Crystal  Space group  Case  Method  Remark  Result  experiment
HCdOF  P63mc  -  DFT-PBE  doubtful  lattice constant c 9.366 Å  -
YScN2 (yttrium scandium nitride)  P4/mmm  under uniaxial strain of -1.5% in the [100] direction  DFT-PBEsol  -  lattice constant c 4.687 Å; density 5.281 g/cm³; mean distance to the nearest neighbour 2.331 Å; shortest distance from N to its first shell of neighbours 2.331 Å; longest distance from N to its first shell of neighbours 2.343 Å; mean transverse strain 0.299 %  -
CuAlAsBr  I212121  -0.8% biaxial strain in the (001) plane  DFT-PBE  doubtful  lattice constant c 11.52 Å; strain normal to the (001) plane 0.652 %  -
TlSbPF  R3m  -  rev-vdW-DF2  doubtful  lattice constant c 22.10 Å  -
ordered Sn0.4Si0.6C  R3m  +2% (10-10) biaxial strain  DFT-PBEsol  -  lattice constant c 41.19 Å; density 4.918 g/cm³; mean distance to the nearest neighbour 1.946 Å; shortest distance from Si to its first shell of neighbours 1.871 Å; longest distance from Si to its first shell of neighbours 2.010 Å; strain normal to the (10-10) plane -0.875 %  -
SrCuNiAs2  I-4m2  +3% uniaxial strain along [100]  DFT-PBEsol  -  lattice constant c 10.11 Å; density 6.726 g/cm³; mean distance to the nearest neighbour 2.563 Å; shortest distance from As to its first shell of neighbours 2.388 Å; longest distance from As to its first shell of neighbours 2.434 Å; mean transverse strain -0.921 %  -
NiAs-type CrSb  P63/mmc  -1% uniaxial strain along [11-20]  DFT-PBE  -  lattice constant c 5.896 Å; density 7.031 g/cm³; mean distance to the nearest neighbour 2.743 Å; shortest distance from Cr to its first shell of neighbours 2.743 Å; longest distance from Cr to its first shell of neighbours 2.948 Å; mean transverse strain 0.320 %  unstrained CrSb (P63/mmc): density 7.11 g/cm³; unstrained CrSb (hexagonal NiAs-type, P63/mmc): a = 4.12, c = 5.44 Å (single crystal, X-ray diffraction)
MnCo4Ni3  P-4m2  +0.8% biaxial strain in the (100) plane  DFT-PBEsol  -  lattice constant c 6.998 Å; density 9.111 g/cm³; mean distance to the nearest neighbour 2.438 Å; shortest distance from Co to its first shell of neighbours 2.423 Å; longest distance from Co to its first shell of neighbours 2.519 Å; strain normal to the (100) plane -0.962 %  -
Hf2Ge (hafnium germanide)  I4/mcm  +3% (100) biaxial strain  DFT (r2SCAN)  -  lattice constant c 5.427 Å; density 11.95 g/cm³; mean distance to the nearest neighbour 2.794 Å; shortest distance from Ge to its first shell of neighbours 2.713 Å; longest distance from Ge to its first shell of neighbours 2.869 Å; strain normal to the (100) plane -1.735 %  unstrained Hf2Ge (CuAl2 type, I4/mcm): a = 6.574, c = 5.361 Å
InGa5N6 (indium gallium nitride)  P31m  +2% (10-10) biaxial strain  DFT-PBEsol  -  lattice constant c 5.370 Å; density 6.159 g/cm³; mean distance to the nearest neighbour 1.974 Å; shortest distance from Ga to its first shell of neighbours 1.935 Å; longest distance from Ga to its first shell of neighbours 1.998 Å; strain normal to the (10-10) plane -1.246 %  -
W4HfCN4  R3m  -  DFT-PBEsol  doubtful  lattice constant c 37.29 Å  -
smithsonite (zinc(II) carbonate)  R-3c  -  DFT-PBE  doubtful  lattice constant c 15.26 Å  a = 4.653, c = 15.025 Å (calcite type (smithsonite), 299 K, X-ray diffraction)